orthorhombic Ba3ThSe7 (space group Imm2, no. 44) by optB86b-vdW => volume 31.2 Å³/atom
zincblende HgSe by PBE => volume 30.7 Å³/atom; vs expt.: volume 28.07 Å³/atom (diffraction)
monoclinic Ca2AlTaO6 (space group P2_1/c, no. 14) by HSEsol => volume 10.8 Å³/atom
orthorhombic EuMnO3 (space group Pnma, no. 62) by rVV10 => volume 11.5 Å³/atom; vs expt.: volume 11.67 Å³/atom (diffraction)
Cs2CuNbSe4 (space group Fddd) by revTPSS => volume 34.3 Å³/atom; vs expt.: volume 33.39 Å³/atom (293 K, diffraction)
cubic EuB6 (space group Pm-3m, no. 221) by rVV10 => volume 10.2 Å³/atom; vs expt.: volume 10.51 Å³/atom (diffraction)
Ru2TiGe (space group Fm-3m) by rVV10 => volume 14.3 Å³/atom
cubic K (space group Im-3m, no. 229) by MS2 => volume 74.1 Å³/atom; vs expt.: volume 71.77 Å³/atom (66 K, diffraction)